DFT results

vdW-DF3-opt1 predicts that Y3CuZn2 (space group P4/mmm) has an average DOS within approximately ±0.4 eV of the Fermi level of 0.878 states/eV per atom.

HISS predicts that Si substituting for O (next to 2 Nb and 1 Sc) in wolframite-type ScNbO4 (space group P2/c) (12.5% Si) has a calculated largest spacing between adjacent energy levels near the Fermi level of 2.500 eV and a calculated electronic gap between occupied and empty levels of 1.907 eV. Experiment gives undoped ScNbO4 (monoclinic wolframite-type, P2/c) a band gap of 4.8 eV (powder, UV-vis diffuse reflectance).

DFT (PBEsol) gives a Zr3O2(10-11) slab (space group R-3c) (film thickness 9.2 Å) an E_vac − EF of 3.0 eV.

GAM gives a SrCoAsO6(11-20) slab (space group P312) (film thickness 9.7 Å) an EA of 6.3 eV.

vdW-DF-C09 predicts that an YNbSi(100) slab (space group I4/mmm) (film thickness 7.9 Å) has an average DOS within approximately ±0.2 eV of the Fermi level of 1.135 states/eV per atom.

HSE03 gives the (001) surface of Hf6CuZn5 (space group Immm) (6.9 Å film) a calculated electronic band gap of 0.0 eV.

HSE06 hybrid DFT gives MoRu6 (space group C2/m) (remark: doubtful: it includes the strain energy of another functional's geometry) a formation energy from the elements of 0.1 eV per atom.

DFT (PBEsol) predicts that WMo2Ga (space group P4_2/mmc) has an average DOS within approximately ±0.4 eV of the Fermi level of 0.413 states/eV per atom, a Voigt–Reuss–Hill shear modulus of 133.7 GPa, a Young's modulus E in the Hill approximation of 341.9 GPa, an elastic stiffness constant C11 of 479.2 GPa, an elastic stiffness constant C12 of 153.2 GPa and an elastic stiffness constant C13 of 138.6 GPa.

DFT (PBEsol) predicts that K2MnI5 (space group I4mm) has a maximum site-projected spin moment of 3.758 μB.

DFT (PBEsol) predicts that the neutral point defect O(i) in La2Rh3AuGa4 (space group P-4m2) (30-atom supercell) has an average DOS within approximately ±0.4 eV of the Fermi level of 0.616 states/eV per atom.

r2SCAN meta-GGA predicts that the point defect Ir(Ru) in Ru2CoNi2Al5 (space group P4/mmm) (1 in every 8 substituted) has a lattice parameter a of 2.950 Å, a cell parameter along the c axis of 14.20 Å, a ⟨dNN⟩ (dopant site, 14-fold coordination) of 2.729 Å and a volume change per atom of 0.028 %.

HSE06 hybrid DFT gives the point defect Ge(P) in ordered InP0.5Sb0.5 (space group P3m1) (1 in every 9 substituted) a substitutional energy of 1.0 eV.